Within a Pourbaix diagram (r2SCAN+U, with tabulated energies of ions and oxides), Ni2Co(PO4)2 [P21, no. 4] (pH: 3) is found to have an aqueous decomposition free energy ΔG_pbx at 0.8 V and pH 3 of 0.16 eV atom⁻¹, a proportion of atoms other than O and H forming aqueous or gaseous species at 0.8 V and pH 3 of 100 % and a Pilling–Bedworth ratio for the O-containing solids formed at pH 3 and 0.8 V of 0.0.